First-principles data

Cu2H2OS (space group Pm, monoclinic) / HSEsol / calculated smallest direct gap 1.325 eV
MnCoNi (space group P3m1, trigonal), biaxially strained by +3% in the (0001) plane / LDA / net moment 0.00 μB/atom
FeCoNi2 (space group I-4m2, tetragonal) / EAM (force field) / bulk modulus 160 GPa
ordered AlP0.5As0.5 (space group P3m1, trigonal) / GFN1-xTB (tight binding) / bulk modulus 69 GPa
Ge3Hf3N8 (space group P-6, hexagonal) / r²SCAN / lattice constant a 8.511 Å / lattice constant c 3.253 Å / density 7.042 g/cm³ / mean distance to the nearest neighbour 1.902 Å / shortest distance from Ge to its first shell of neighbours 1.841 Å / longest distance from Ge to its first shell of neighbours 1.908 Å
PbGe3 (space group P-4m2, tetragonal) / r2SCAN+rVV10 / bulk modulus 55 GPa
ordered In0.5Ga0.5Te (space group P-6m2, hexagonal), biaxially strained by +1.6% in the (0001) plane / PBE+D3(BJ) / lattice constant a 4.249 Å / lattice constant c 16.95 Å / density 5.509 g/cm³ / mean distance to the nearest neighbour 2.701 Å / shortest distance from Te to its first shell of neighbours 2.729 Å / longest distance from Te to its first shell of neighbours 2.840 Å
ZrWC2 (space group P-6m2), +2.4% biaxial strain in the (0001) plane, other dimensions held / rev-vdW-DF2 / calculated band gap 0.00 eV
ordered InSe0.5S0.5, two-dimensional (2D) nanosheet / HSE06@PBE / calculated band gap 2.72 eV
tantalum ditelluride (space group Pa-3, cubic) / LDA / density of states within about 0.4 eV of the Fermi level 1.207 states/eV per atom
Mg10TlAl (space group C2, monoclinic) / PBE+D3(BJ) / density of states within about 0.4 eV of the Fermi level 0.352 states/eV per atom
ordered Cd0.5Hg0.5S (space group P3m1, trigonal), biaxially strained by -3.6% in the (10-10) plane / Stillinger-Weber (force field) / volume 23.9 Å³/atom
tungsten(VI) oxide (space group P4/nmm, tetragonal) / PBE / calculated smallest direct gap 0.592 eV; vs lab value: WO3 (P21/c): smallest direct gap 3.5 eV (direct optical gap, photoelectrochemical)
Ge2Al2Se5 (space group P-3m1, trigonal) / r²SCAN (remark: doubtful: it includes the strain energy of another functional's geometry) / energy of formation -0.53 eV/atom
ordered GaP0.25As0.75 (space group Cm, monoclinic) / SevenNet-0 (machine-learned potential) / volume 22.9 Å³/atom
BaNi2Cr2O8 (space group P1, triclinic) / PBE+U / energy of formation -1.90 eV/atom
TiSiO4 (space group P2), +3.6% biaxial strain in the (001) plane, other dimensions held / MACE-MPA-0 (machine-learned potential) / energy relative to the unstrained cell 7.292 meV/atom / mean in-plane stress, positive in tension 2.633 GPa
CsBi2 (space group Fd-3m, cubic) / PBEsol (remark: doubtful: the k-mesh, or the interpolation on it, may be too coarse) / density of states within about 0.2 eV of the Fermi level 0.709 states/eV per atom
ordered W0.75Mo0.25S2 (space group P-6m2, hexagonal), biaxially strained by +2.4% in the (0001) plane / PBE+D3(BJ) / hole mass (harmonic mean over directions) 0.586 m_e / energy relative to the unstrained cell 17.34 meV/atom / mean in-plane stress, positive in tension 6.563 GPa
CdGeAs2 (space group Pmm2) / r²SCAN / calculated band gap 0.00 eV; vs lab value: CdGeAs2 (I-42d): band gap 0.53 eV
RuCo2Cu (space group Cm, monoclinic), biaxially strained by -3% in the (100) plane / PBE (remark: doubtful) / net moment 0.91 μB/atom
CdMnSe2 (space group I41/amd) / PBE / largest spin moment on one atom 4.261 μB
sodium scandium tetrafluoride (space group R-3m, rhombohedral) / PBEsol / lattice constant a 3.715 Å / lattice constant c 18.28 Å / density 3.281 g/cm³ / mean distance to the nearest neighbour 2.122 Å
Ca2FeReO6 (space group P21/c) / r²SCAN / net moment 0.30 μB/atom; vs lab value: saturation moment per atom 0.312 μB (polycrystal, 4 K, extraction magnetometry at 30 T)
niobium oxytrichloride (space group P-421m, tetragonal) / HSE06@PBE / calculated band gap 4.51 eV
silver mercury iodide (space group I-4, tetragonal), biaxially strained by +1.2% in the (001) plane / PBEsol / energy relative to the unstrained cell 0.556 meV/atom / mean in-plane stress, positive in tension 0.208 GPa
BiSbTe2 (space group P3m1), -3.6% biaxial strain in the (0001) plane / PBE+D3 (remark: doubtful) / energy relative to the unstrained cell 20.48 meV/atom
CdMnTe2 (space group P3m1, trigonal) / PBE+U (remark: not the ground state) / largest spin moment on one atom 4.572 μB
lithium niobate (space group Cc, monoclinic), at 12 GPa / PBEsol / calculated smallest direct gap 3.703 eV; vs lab value: LiNbO3 (R3c) at ambient pressure: smallest direct gap 4.3 eV (single crystal, 298 K, direct transition)
calcium carbide-II (space group C2/c, monoclinic) / PBE (remark: without LO-TO splitting) / top optical phonon 1875 cm-1; vs lab value: highest zone-centre phonon 1874 cm⁻¹ (powder, Raman)
ordered Sn0.5Ge0.5S, two-dimensional (2D) nanosheet / HSE06@PBE / ionization energy 5.08 eV
Co2Ag2Al3 (space group Cm), +2% uniaxial strain along [001] / PBE / density of states within about 0.2 eV of the Fermi level 0.492 states/eV per atom / energy relative to the unstrained cell 1.852 meV/atom / uniaxial stress, positive in tension 2.020 GPa